Calculations on nickel(II) aluminate (NiAl₂O₄) (I4₁/amd, no. 141) with PBEsol+U yield a DOS near EF (about ±0.4 eV) of 0.428 states/eV per atom, a spin polarisation in the vicinity of the Fermi level of -100 % and a maximum spin magnetic moment on a single atom of 1.708 μB.

Calculations on N at the B position in YIr₃B₂ (P6/mmm, no. 191) (1 in 12) with PET-MAD-S 1.6 (machine-learned potential) yield a substitution energy of 2.0 eV.

With MS-B86bl, we obtain for Ti2SnS2SeTe3 (P1) (remark: doubtful: it includes the strain energy of another functional's geometry) a ΔE_mix vs. R3 Ti₃S₂SeTe₃ and R3 Sn₃S₂SeTe₃ of 26.25 meV atom⁻¹.

Calculations on RuCoNiAl (I4̄m2, no. 119) with hybrid DFT (HSE06) yield a DOS near EF (about ±0.2 eV) of 0.301 states/eV per atom, a spin polarisation in the vicinity of the Fermi level of -24.56 % and a maximum spin magnetic moment on a single atom of 2.148 μB.

Calculations on InAl₂GaAs₂Sb₂ (Cm, no. 8) with N12 yield a me* of 0.07 m0.

Calculations on a neutral Mg antisite on the Zn site in Mg₆ZnGa (C2/m, no. 12) (32-atom cell, from the pure elements) with r²SCAN+SOC (remark: doubtful: it includes the strain energy of another functional's geometry) yield a defect formation enthalpy ΔHf of 0.0 eV.

With DFT-PBEsol, we obtain for In substituting for Mg in Mg2TiSn (P4/mmm) (1 in 16) a DOS near EF (about ±0.4 eV) of 0.673 states/eV per atom.

With DFT-PBEsol, we obtain for Mg₂Y₂Cu (Ibam, no. 72) a calculated electronic band gap of 0.0 eV.

With hybrid DFT (HSE06), we obtain for the (010) facet of barium metaniobate (BaNb₂O₆) (C2/m, no. 12) (7.8 Å film) a calculated electronic band gap of 5.2 eV. As measured, bulk BaNb2O6 (C2221) has a band gap of 3.77 eV (powder, diffuse reflectance).

Calculations on MgBePb₂P₄ (I4̄, no. 82) with hybrid DFT (HSE06) yield a heat of formation of -0.1 eV/atom.

Calculations on a neutral Cd-site vacancy (site 2 of 4) in Cd₄Hg₃S₆Se (R3m, no. 160) (42-atom cell, from the pure elements) with r²SCAN+D3(BJ)-ATM yield a defect formation enthalpy ΔHf of 4.4 eV.

With vdW-DF-C09, we obtain for YMn₂Si₂(100) surface (I4/mmm, no. 139) (7.7 Å film) a DOS near EF (about ±0.2 eV) of 0.666 states/eV per atom, a spin polarisation in the vicinity of the Fermi level of -22.26 % and a maximum spin magnetic moment on a single atom of 2.774 μB.

Calculations on a neutral Se-site vacancy (site 2 of 2) in Sc₄SiSe₃ (I4/mmm, no. 139) (32-atom cell) with MS-PBEl yield a DOS near EF (about ±0.4 eV) of 0.410 states/eV per atom.

Calculations on Na₂Fe₂OSe₂(100) surface (I4/mmm, no. 139) (4.0 Å film) with HSE12s yield a valence band maximum below the vacuum level of 4.3 eV.

With DFT (r2SCAN), we obtain for Lu at the Sc position in L21 ScNi₂In (1 in 8) a DOS near EF (about ±0.4 eV) of 0.651 states/eV per atom.

With DFT-PBEsol, we obtain for CeCoSi₂ (Cmcm, no. 63) (remark: doubtful: two programs disagree under PBEsol) a DOS near EF (about ±0.4 eV) of 1.372 states/eV per atom.

With DFT (LDA), we obtain for a (100) slab of YNi₂Zn₄ (about 10 Å thick (on the ordered crystal's own axes), with Ag for the outermost Zn) a DOS near EF (about ±0.2 eV) of 0.743 states/eV per atom.

Calculations on SrAgGa₆ (P4/mmm, no. 123) with rMS-RPBEl yield a DOS near EF (about ±0.4 eV) of 0.275 states/eV per atom.

With DFT-PBEsol, we obtain for ZnCd₃Ge₄N₈ (P1, no. 1) a calculated electronic band gap of 1.2 eV.

Calculations on ZrW2MoSe5S3 (Pm) with PET-OMAD-S (machine-learned potential) (remark: doubtful: it includes the strain energy of another functional's geometry) yield a ΔE_mix vs. Pmm2 ZrW₂MoS₈ and Pmm2 ZrW₂MoSe₈ of 4.401 meV atom⁻¹.

Calculations on a neutral Ag-on-Na antisite in NaAg2PS4 (I-42m) (32-atom cell, from the pure elements) with SevenNet-l3i5 (machine-learned potential) yield a defect formation enthalpy ΔHf of 2.3 eV.

Calculations on ordered Fe₃Ga₀.₅Al₀.₅ (P4/mmm, no. 123) with hybrid DFT (HSE06) (remark: doubtful: it relaxed to a cell whose proportions differ from the given one's by over 8%) yield a heat of formation of -0.2 eV/atom.

With DFT (r2SCAN), we obtain for MoNi₂Zn(110) surface (P4/mmm, no. 123) (7.4 Å film) a ⟨dNN⟩ of 2.470 Å, a film thickness t from the outermost nuclear positions of 5.847 Å and a minimum interatomic distance of 2.411 Å.

With r²SCAN+rVV10, we obtain for Mg₁₁ScB₄N₁₂ (Cm, no. 8) (far pair) (remark: doubtful) a pairwise interaction energy ΔE_int (positive = repulsive) of -0.284 eV.